First-principles data

Task: estimate the DFT (PBE) result for hexagonal FeGe (space group P6/mmm).
Answer: density of states within about 0.4 eV of the Fermi level 0.823 states/eV per atom, spin polarisation near the Fermi level -47.01 % and largest spin moment on one atom 1.405 μB
Measurements on it find an ordered moment of 1.5 μB (B35-type hexagonal kagome (CoSn type), single crystal, for Fe, neutron scattering).

Task: estimate the vdW-DF-cx result for the (110) surface plane of PtNiZn2 (space group Pmmm, orthorhombic) (8.6 Å thick film).
Answer: density of states within about 0.2 eV of the Fermi level 0.384 states/eV per atom

Q: What does rev-vdW-DF2 give for ordered Sn0.5Ge0.5Se (space group P2_1/m, monoclinic)?
A: The mean spacing of the layers is 5.694 Å.

Task: estimate the DFT (PBEsol) result for scheelite-type LuVO4 (space group I41/a).
Answer: formation energy -2.97 eV/atom

Q: What does DFT (PBEsol) give for Si5C3Ge2 (space group Cm, monoclinic)?
A: The lattice constant a is 11.96 Å, the lattice constant b is 3.165 Å, the lattice constant c is 8.650 Å and the β of the conventional cell is 122.5 °.

Task: estimate the DFT-LDA result for the (001) surface plane of PtCu2 (space group I4/mmm, tetragonal) (4.9 Å thick film).
Answer: work function 4.73 eV

Task: estimate the DFT (PBE) result for a film, in (11-20) orientation, of MoP (roughly 10 angstroms thick).
Answer: density of states within about 0.2 eV of the Fermi level 0.899 states/eV per atom

Task: estimate the DFT (PBEsol) result for neutral V_Ag in KAgTe (space group P4/nmm, tetragonal) (cell size N_atoms = 24).
Answer: mean outward shift of the defect site's first shell of neighbours -0.012 Å and largest shift of a host atom 0.151 Å

Q: What does DFT (PBE) give for the (010) surface of SrVN2 (space group P21/c) (11.0 Å film) (remark: doubtful: it includes the strain energy of another functional's geometry)?
A: The surface energy is 1.36 J/m2.

Task: estimate the HSE03 result for the (111) surface plane of Cu2O (space group Pn-3m, cubic) (9.8 Å thick film).
Answer: calculated smallest direct gap 1.650 eV
When bulk Cu2O (Pn-3m) is measured, the band gap is 2.1 eV (298 K).

Q: What does rev-vdW-DF2 give for a sheet of HfSnSe2Te2 (space group Pm) (1 layer)?
A: The cleavage energy is 0.29 J/m2.

Q: What does MACE-MPA-0 (machine-learned potential) give for In_Ge (site 3 of 3) in ordered Ge1.5Si1.5N4 (space group Cc, monoclinic) (1 out of 6)?
A: The substitution energy is 2.18 eV.

Task: estimate the rev-vdW-DF2 result for neutral V_O in theophrastite (H2NiO2) (biaxial ε_∥ = +0.75% on (0001), 45 atoms/cell).
Answer: net spin moment of the cell 18 μB and largest spin moment on one atom 1.597 μB

Q: What does PET-OMAD-S (machine-learned potential) give for CuAu-ordered AlGaN2 (space group P-4m2)?
A: The energy of mixing from GaN and AlN in the F-43m structure is -2.476 meV/atom.

Task: estimate the DFT (PBE) result for neutral V_Ge (site 3 of 3) in Sn5SiGe6 (space group P31m, trigonal) (supercell size: 36 atoms, reference: pure elements).
Answer: formation energy 1.89 eV

Task: estimate the PET-OMat-S (machine-learned potential) result for the (100) surface plane of PdNiGe2 (space group Pmn2_1, orthorhombic) (3.6 Å thick film).
Answer: surface energy 0.92 J/m2

Task: estimate the PET-OMat-S (machine-learned potential) result for ordered Ba0.1Sr0.1Ca0.8 (space group P4/m, tetragonal).
Answer: shear modulus (Hill average) 6.60 GPa, Young's modulus (Hill average) 17.18 GPa, highest zone-centre vibration of the computed cell 147.6 cm⁻¹ and energy of mixing from SrCa4 and BaCa4 in the I4/m structure 0.328 meV/atom

Q: What does HSE06@PBE give for the (0001) surface plane of α-quartz GeO2 (5.7 Å thick film)?
A: The electron affinity is 5.68 eV.

Q: What does PBE+D3(BJ) give for a 2D sheet of ordered WS1.5Se0.5 (space group Cm, monoclinic) (1-layer slab) (remark: doubtful)?
A: The ionization potential is 5.72 eV.

Task: estimate the DFT-LDA result for ordered GaSb0.25As0.75 (space group P-43m, cubic).
Answer: shear modulus (Hill average) 41.20 GPa, Young's modulus (Hill average) 103.0 GPa, energy of mixing from GaSb and GaAs in the F-43m structure 25.86 meV/atom, Poisson's ratio (Hill average) 0.250, Vickers hardness (empirical estimate) 6.222 GPa and longitudinal speed of sound in a polycrystal 4.729 km/s

Q: What does PET-MAD-S 1.6+D3(BJ) (machine-learned potential) give for ordered BiSBr0.5Cl0.5 (space group Pmn2_1, orthorhombic)?
A: The volume is 26.6 Å³/atom.

Task: estimate the DFT (PBE) result for CsRbFCl (space group P4mm, tetragonal).
Answer: formation energy -2.27 eV/atom

Q: What does PET-MAD-S 1.6 (machine-learned potential) give for HfZrTiWSi8 (space group P2, monoclinic)?
A: The bulk modulus is 141 GPa.

Q: What does PBE+D3 give for the (110) surface plane of rock-salt LiH (18.3 Å thick film)?
A: The electron affinity is 1.38 eV.

Q: What does DFT (PBE) give for neutral V_Al (next to 4 As) in Al3As2Sb (space group I-4m2, tetragonal) (supercell size: 54 atoms, reference: pure elements) (remark: doubtful)?
A: The formation energy is 3.42 eV.

Task: estimate the TPSS result for Ir3Ge7-type Mo3Sb7 (remark: doubtful).
Answer: density of states within about 0.4 eV of the Fermi level 0.703 states/eV per atom

Q: What does PBE+D3(BJ) give for the (110) surface plane of pyrite-type ZnSe2 (9.0 Å thick film)?
A: The ionization potential is 5.22 eV.

Task: estimate the PBE+D3(BJ) result for neutral V_S (site 1 of 8) in MoReSn2S8 (space group P3m1, trigonal) (cell size N_atoms = 36).
Answer: density of states within about 0.4 eV of the Fermi level 0.329 states/eV per atom

Task: estimate the DFT (PBEsol) result for the (010) surface plane of ordered Cd0.6Zn0.4S (space group Cm, monoclinic) (4.0 Å thick film).
Answer: electron affinity 3.70 eV

Q: What does DFT (r2SCAN) give for a neutral Cu-on-Ga antisite in CuGaAl (space group F-43m) (24-atom cell)?
A: The mean outward shift of the defect site's first shell of neighbours is 0.021 Å and the largest shift of a host atom is 0.070 Å.

Task: estimate the DFT (PBEsol) result for the (100) surface plane of CoNiB2 (space group C2/m, monoclinic) (7.2 Å thick film).
Answer: density of states within about 0.2 eV of the Fermi level 0.614 states/eV per atom

Q: What does HSE06@PBE give for the (11-20) surface of ZnSiN2 (space group R3m) (7.7 Å film)?
A: The electron affinity is 3.99 eV.